optPBE-vdW run on VPd (Pmma), -0.75% uniaxial strain along [100] finished: volume per atom = 14.3 Å3/atom
DFT (PBEsol) run on Hg4Se3Te (R3m) finished: volume per atom = 30.2 Å3/atom
r²SCAN+rVV10 run on LiSr2AgO4 (P4/mmm) finished: volume per atom = 13.7 Å3/atom
DFT (PBEsol) run on Y2CrN (C2/m) finished: volume per atom = 18.7 Å3/atom
PET-MAD-S 1.6 (machine-learned potential) run on LiScAuIn (F-43m) finished: volume per atom = 18.2 Å3/atom
DFT (PBEsol) run on CaMgSe2 (R3m) finished: volume per atom = 22.8 Å3/atom
DFT (r2SCAN) run on BaRh2Ge2 (I4/mmm) finished: volume per atom = 21.6 Å3/atom
rSCAN run on Nb3Pd (Pm-3n) finished: volume per atom = 17.3 Å3/atom
hybrid DFT (HSE06) run on LaIrGa3 (I4mm) finished: volume per atom = 20.0 Å3/atom
DFT (r2SCAN) run on TiTaC2 (P4mm) finished: volume per atom = 10.7 Å3/atom
hybrid DFT (HSE06) run on Ni3Ag2Bi (P-6m2) finished: volume per atom = 16.8 Å3/atom
hybrid DFT (HSE06) run on TiFe3Al2 (P4/mmm) (remark: doubtful) finished: volume per atom = 12.3 Å3/atom
optPBE-vdW run on alpha-Ti (P63/mmc) finished: volume per atom = 17.3 Å3/atom [expt.: volume = 17.66 Å³/atom (diffraction)]
DFT (PBEsol) run on Sc3Pd (Immm) finished: volume per atom = 20.3 Å3/atom
DFT (r2SCAN) run on SrLaPS (R3m) finished: volume per atom = 28.1 Å3/atom
r²SCAN+rVV10+SOC run on B2Al4N3As3 (P3m1) finished: volume per atom = 13.7 Å3/atom
DFT (LDA) run on vacancy-ordered double perovskite Cs2TeBr6 (Fm-3m) finished: volume per atom = 32.7 Å3/atom [expt.: volume = 35.85 Å³/atom (diffraction)]
DFT (PBEsol) run on Sr4GeS5 (I4/mmm) finished: volume per atom = 25.3 Å3/atom
HSEsol run on Ge3Sn6C (R3m), external pressure of 3 GPa finished: volume per atom = 25.4 Å3/atom
PET-OMAD-S (machine-learned potential) run on zinc-blende MgSe (F-43m), +1% (110) biaxial strain finished: volume per atom = 26.4 Å3/atom
DFT (r2SCAN) run on CdAt2 (I-42d) finished: volume per atom = 46.5 Å3/atom
DFT (PBEsol) run on Fr3At2IBr3Cl3 (Cm) finished: volume per atom = 38.3 Å3/atom
DFT (r2SCAN) run on Zn4InGaO7 (P63/mmc) finished: volume per atom = 11.8 Å3/atom
PET-OMat-S+D3(BJ) (machine-learned potential) run on Ga4AlN5 (I-4m2), external pressure of 8 GPa finished: volume per atom = 10.8 Å3/atom
DFT (r2SCAN) run on θ-TaN (P-6m2), +1.5% biaxial strain in the (10-10) plane finished: volume per atom = 11.0 Å3/atom [expt.: unstrained TaN (P-6m2): volume = 10.78 Å³/atom (diffraction)]
vdW-DF3-opt1 run on wurtzite ZnTe (P63mc), -2.4% (10-10) biaxial strain finished: volume per atom = 27.4 Å3/atom [expt.: unstrained ZnTe (P63mc): volume = 27.59 Å³/atom (diffraction)]
DFT (r2SCAN) run on V3SnN (Pm-3m) finished: volume per atom = 12.9 Å3/atom
PET-OMAD-S (machine-learned potential) run on Sc2S2Te (Immm) finished: volume per atom = 24.1 Å3/atom
PET-OMAD-S (machine-learned potential) run on HfTaGaC (P-3m1) finished: volume per atom = 14.9 Å3/atom
PET-MAD-S 1.6 (machine-learned potential) run on Cs4AuHCl2 (P2/m), +1% [010] uniaxial strain finished: volume per atom = 41.8 Å3/atom
DFT (PBEsol) run on Cd2InPN4 (Pmn21) finished: volume per atom = 13.3 Å3/atom
AM05 run on Cu2Ag (P4/nmm) finished: volume per atom = 13.7 Å3/atom